Simulation summary

We ran r2SCAN meta-GGA on BeHgMnSe3 (Imm2) (at the lattice parameters of BeHgCdSe3) and found that its computed electronic band gap is 0.6 eV. Experiment gives unstrained CuGaS2 (chalcopyrite, I-42d) a band gap of 2.38 eV (298 K). When chalcopyrite CuGaS2 ((001)-plane biaxial strain: -1.5%) is calculated with r²SCAN0, the computed electronic band gap is 3.2 eV. We ran HSE06 hybrid DFT on LaYPdZn (Amm2) and found that its computed electronic band gap is 0.0 eV. When unstrained SrCu2O2 (I41/amd) is measured, the band gap is 3.34 eV (polycrystal, spectroscopic ellipsometry). We ran r2SCAN meta-GGA on SrCu2O2 (I41/amd) (+0.8% uniaxial strain along [110]) and found that its computed electronic band gap is 2.1 eV. We ran HSE06 hybrid DFT on Ta3NbCo4Ge4 (P-43m) (-0.5% uniaxial strain along [110]) and found that its computed electronic band gap is 1.7 eV. When ZrHfSe2Te2 (P2/m) is calculated with vdW-DF3-opt2, the computed electronic band gap is 0.0 eV. We ran MS-PBEl on Ta2GaC MAX phase (P63/mmc) and found that its computed electronic band gap is 0.0 eV. When AlB3P2As2 (Cmm2) is calculated with HSE06 hybrid DFT, the computed electronic band gap is 1.2 eV. We ran DFT-LDA on InAl2P2As (Cm) and found that its computed electronic band gap is 1.4 eV. We ran M08-HX on ordered Sc0.5Al0.5N (P4/nmm) (at 3 GPa) and found that its computed electronic band gap is 4.0 eV. We ran r²SCAN0 on LiBSe2 (I-42d) (at 3 GPa) and found that its computed electronic band gap is 3.5 eV. Measurements on InS (Pnnm) find a band gap of 2.11 eV (orthorhombic, single crystal, 10 K, optical absorption). When InS (Pnnm) is calculated with HSE06 hybrid DFT, the computed electronic band gap is 2.2 eV. When BaCaPtAl (R3m) is calculated with HSE06 hybrid DFT, the computed electronic band gap is 0.0 eV. When Ti4ZrRh (P4/mmm) (at the lattice parameters of Hf4ZrRh) is calculated with HSE06 hybrid DFT, the computed electronic band gap is 0.0 eV. We ran HSE06 hybrid DFT on CaTiAu2Ge (I-4m2) and found that its computed electronic band gap is 0.0 eV. When Zr3SnH (Pm-3m) (at the lattice parameters of Ti3SnH) is calculated with optB88-vdW, the computed electronic band gap is 0.0 eV.